Computed values

HfMoSi (Pnma) | r2SCAN | average linear thermal expansion coefficient at 300 K: 6.1 10⁻⁶/K | average linear CTE (300–1000 K): 6.7 10⁻⁶/K | fully quasi-harmonic thermal expansion coefficient at 300 K: 6.3 10⁻⁶/K | thermodynamic Gruneisen parameter (300 K): 1.58 | rate of pressure rise with temperature at constant volume at 300 K: 3.6 MPa/K | zero-point lattice expansion ΔV/V: 0.33 % of volume
Cr₅Ge₃ (I4/mcm) | r2SCAN | average linear thermal expansion coefficient at 300 K: 18.1 10⁻⁶/K | fully quasi-harmonic thermal expansion coefficient at 300 K: 19.7 10⁻⁶/K | electronic thermal expansion coefficient α_el: -0.1 10⁻⁶/K | thermodynamic Gruneisen parameter (300 K): 1.61 | rate of pressure rise with temperature at constant volume at 300 K: 4.3 MPa/K | zero-point lattice expansion ΔV/V: 0.69 % of volume
α-PbO₂ (Pbcn) | r2SCAN | average linear thermal expansion coefficient at 300 K: 6.7 10⁻⁶/K | average linear CTE (300–1000 K): 8.3 10⁻⁶/K | fully quasi-harmonic thermal expansion coefficient at 300 K: 6.8 10⁻⁶/K | electronic thermal expansion coefficient α_el: 0.2 10⁻⁶/K | thermodynamic Gruneisen parameter (300 K): 0.97 | rate of pressure rise with temperature at constant volume at 300 K: 2.4 MPa/K; vs observed: PbO2 (P42/mnm): linear thermal expansion coefficient 7.9 10⁻⁶/K (298 to 366 K)
ZrF₄ (P2₁/c) | r2SCAN | average linear thermal expansion coefficient at 300 K: 8.8 10⁻⁶/K | fully quasi-harmonic thermal expansion coefficient at 300 K: 8.8 10⁻⁶/K | thermodynamic Gruneisen parameter (300 K): 0.90 | rate of pressure rise with temperature at constant volume at 300 K: 2.5 MPa/K | zero-point lattice expansion ΔV/V: 0.77 % of volume | mean atomic volume V_at (T = 300 K): 12.16 Å^3/atom; vs observed: ZrF4 (P42/m): volume 12.04 Å³/atom (293 K, diffraction)
Ni3PdSi4 (P21/m) | r2SCAN | average linear thermal expansion coefficient at 300 K: 9.8 10⁻⁶/K | fully quasi-harmonic thermal expansion coefficient at 300 K: 10.3 10⁻⁶/K | electronic thermal expansion coefficient α_el: 0.1 10⁻⁶/K | thermodynamic Gruneisen parameter (300 K): 1.73 | rate of pressure rise with temperature at constant volume at 300 K: 5.0 MPa/K | zero-point lattice expansion ΔV/V: 0.59 % of volume
ZnAl₄As₄Se (R3m) | r2SCAN | average linear thermal expansion coefficient at 300 K: 5.2 10⁻⁶/K | average linear CTE (300–1000 K): 5.9 10⁻⁶/K | fully quasi-harmonic thermal expansion coefficient at 300 K: 5.3 10⁻⁶/K | thermodynamic Gruneisen parameter (300 K): 0.70 | rate of pressure rise with temperature at constant volume at 300 K: 1.1 MPa/K | zero-point lattice expansion ΔV/V: 0.43 % of volume
Sr3YRhO6 (R-3c) | r2SCAN | average linear thermal expansion coefficient at 300 K: 11.2 10⁻⁶/K | average linear CTE (300–1000 K): 12.4 10⁻⁶/K | fully quasi-harmonic thermal expansion coefficient at 300 K: 11.9 10⁻⁶/K | thermodynamic Gruneisen parameter (300 K): 1.59 | rate of pressure rise with temperature at constant volume at 300 K: 3.8 MPa/K | zero-point lattice expansion ΔV/V: 0.71 % of volume
monoclinic Dy₂O₃ (C2/m) | r2SCAN | average linear thermal expansion coefficient at 300 K: 7.8 10⁻⁶/K | average linear CTE (300–1000 K): 9.0 10⁻⁶/K | fully quasi-harmonic thermal expansion coefficient at 300 K: 8.1 10⁻⁶/K | thermodynamic Gruneisen parameter (300 K): 1.47 | rate of pressure rise with temperature at constant volume at 300 K: 3.6 MPa/K | zero-point lattice expansion ΔV/V: 0.62 % of volume; vs observed: Dy2O3 (Ia-3): linear thermal expansion coefficient 8.3 10⁻⁶/K (300 to 1113 K); Dy2O3 (Mn2O3 type, Ia-3): Grüneisen parameter 1.214 (polycrystal, 298 K)